Simulation summary

Compound  Symmetry  Case  Theory  Atomic volume [Å³/atom]  lab value
Bi4O3Te3  C2  -  PBE+D3(BJ)  26  -
HgTe  P3221  +0.5% biaxial strain in the (0001) plane  r2SCAN meta-GGA  33  unstrained HgTe (F-43m): volume 34.01 Å³/atom (diffraction)